DFT results

| crystal | space group | system | measured | theory | calculated direct band gap [eV] |
|---|---|---|---|---|---|
| NaBiS2 | R-3m | - | NaBiS2 (alloy, Fm-3m): band gap 1.4 eV (nanostructure, optical absorption) | PBE0 | 2.946 |
| tetragonal CdSnO2 | P4mm, tetragonal | at 3 GPa | - | HSE06@PBE | 1.648 |